Calculated properties

GeSiC2 (11-20) surface (R3m), 6.3 Å film / AM05 / electron work function 4.64 eV
GaAlO3 (Cm) / HSE06@PBE / computed electronic band gap 4.97 eV; vs measured: GaAlO3 (alloy, R-3c): band gap 6.45 eV (film, XPS energy-loss onset)
Rb4B4Se9S3 (P1) / DFT-PBEsol / hole effective mass mh* harmonically averaged over directions 1.068 m_e / enthalpy of mixing ΔH_mix from the P21/c end members RbBSe3 and RbBS3 0.528 meV atom⁻¹
CsSnI2Cl (P4/mmm) / DFT-r2SCAN (remark: doubtful: the cell and its end members may not have kept one structure) / enthalpy of mixing ΔH_mix from the Pm-3m end members CsSnI3 and CsSnCl3 7.141 meV atom⁻¹
KBBF (KBe2BO3F2), silicon on the boron site (SiB), 1 in 4 / mBJ / computed HOMO-LUMO energy gap ΔEHL 6.808 eV
NaTiAsCl (R3m) / PET-MAD-S 1.6 (machine-learned potential) / c44 17.03 GPa / polycrystalline Poisson's ratio ν (Hill average) 0.273 / polycrystalline longitudinal elastic wave velocity vl 4.323 km s⁻¹ / polycrystalline shear wave velocity 2.415 km s⁻¹ / θD^el 291.7 K
Cd, (001) film, about 11 Å thick, with Zn for the outermost Cd / DFT-PBE / electron work function 4.19 eV
NiRu (P4/mmm) / RPBE / D(E) averaged from about 0.2 eV below to about 0.2 eV above EF 1.310 states/eV per atom / ⟨vF⟩ 3.883 10⁵ m/s
HfTaO4 (P4/mmm) / DFT-PBEsol / length of lattice vector a 3.557 Å / unit cell dimension c 4.944 Å / ρ_calc 11.24 g cm⁻³ / nearest-neighbor distance averaged over all atoms 2.153 Å / shortest interatomic distance d_min 2.147 Å
HfNbO4 (I41/a), (001) surface, 10.4 Å film / DFT-PBE / electron work function 3.72 eV
ZnSnS3 (R3c) / PBE0@PBE / computed electronic band gap 1.66 eV
Pb5S2Se3 (C2/m) / PET-OMAD-S (machine-learned potential) (remark: without LO-TO splitting) / ω_max(Γ) 189 cm^-1
Li2PdO2 (010) surface (Immm), 3.8 Å film / DFT-r2SCAN / VBM depth below vacuum 3.95 eV
SnSb2Se2Te2 (R3m), two-dimensional crystal, 1 layer / PBE+D3(BJ) / electron effective mass 0.16 m_e
RbBSe3 (010) surface (P21/c), 18.4 Å film / HSE06@PBE / electron affinity χ 1.79 eV
SeS2 (selenium disulphide) (C2) / HSE06@PBE / computed electronic band gap 2.14 eV
monoclinic hafnium(IV) oxide (010) surface, 10.3 Å film / DFT-PBEsol / surface energy 2.73 J/m^2
CoPtNi2Si4 (P21/m), (001) surface, 7.7 Å film / DFT-PBEsol / D(E) averaged from about 0.2 eV below to about 0.2 eV above EF 0.462 states/eV per atom
stishovite (silicon(IV) oxide), (100) face, 6.3 Å film / HSEsol / VBM depth below vacuum 10.09 eV; vs measured: SiO2 (amorphous): ionisation energy 9.4 eV
RbAgIn2Br8 (P-1) / HSE06@PBE / computed electronic band gap 1.96 eV
Al2AsSb (11-20) surface (R3m), 18.7 Å film / DFT (LDA) / VBM depth below vacuum 5.05 eV
AuAg (11-20) surface (P-6m2), 7.2 Å film / SevenNet-0 (machine-learned potential) / surface energy 0.86 J/m^2
rock-salt HfC (Fm-3m), (001) surface, 18.4 Å film / WC / D(E) averaged from about 0.2 eV below to about 0.2 eV above EF 0.116 states/eV per atom
Ti2HfCN2 (Imm2) / DFT-PBEsol / atomic volume 10.3 A^3/atom